Simulation summary

Compound; Space group; Case; experiment; Method; Remark; Result
In3PAs2; Imm2, no. 44; -; -; PET-OMat-S (machine-learned potential); -; "shear modulus (Hill average) 27.67 GPa; Young's modulus (Hill average) 70.31 GPa; Poisson's ratio (Hill average) 0.270; Vickers hardness (empirical estimate) 4.179 GPa; longitudinal speed of sound in a polycrystal 4.154 km/s; transverse speed of sound in a polycrystal 2.331 km/s"
bcc gold; -; -; Au (Fm-3m): volume 16.88 Å³/atom (293 K, diffraction); SevenNet-0 (machine-learned potential); -; volume 18.3 Å³/atom
WTaS2Se2; P3m1, no. 156; on the lattice of WReS2Se2; -; vdW-DF-cx; -; density of states within about 0.2 eV of the Fermi level 0.472 states/eV per atom
ZnSnO2; P4mm, no. 99; -; -; r2SCAN; -; theoretical smallest direct gap 2.053 eV
GeSi3C3Sn; R3m, no. 160; -; -; TPSS; doubtful: it includes the strain energy of another functional's geometry; formation energy 0.32 eV/atom
arsenopyrite-type cobalt diantimonide; -; -; band gap 0.17 eV (thermal gap); LDA; -; theoretical band gap 0.00 eV
Mo4Se7S; -; sheet; -; PBE; -; hole mass (harmonic mean over directions) 0.636 m_e
SiGe; P3m1; -; -; PET-OMat-S (machine-learned potential); -; "elastic constant C44 46.59 GPa; Poisson's ratio (Hill average) 0.207; Vickers hardness (empirical estimate) 7.888 GPa; longitudinal speed of sound in a polycrystal 6.091 km/s; transverse speed of sound in a polycrystal 3.704 km/s; elastic Debye temperature 435.0 K"
Mn6Cu2CO; P4/mmm; -; -; r2SCAN; -; net magnetic moment 2.06 μB/atom
MnFeBr4; -; nanosheet, +4% uniaxial strain in its plane, at right angles to a shortest lattice vector, other dimensions held; -; r2SCAN; -; ionization energy 5.53 eV
manganese telluride; Cmcm, no. 63; -; MnTe (NiAs type, P63/mmc): ordered moment 5 μB (for Mn); HSE06; -; largest spin moment on one atom 4.297 μB
LiBeP; P4/nmm, no. 129; on the lattice of LiBeAs; -; PET-OMat-S (machine-learned potential); -; "elastic constant C44 31.07 GPa; Poisson's ratio (Hill average) 0.178; longitudinal speed of sound in a polycrystal 6.866 km/s; transverse speed of sound in a polycrystal 4.295 km/s; elastic Debye temperature 577.9 K"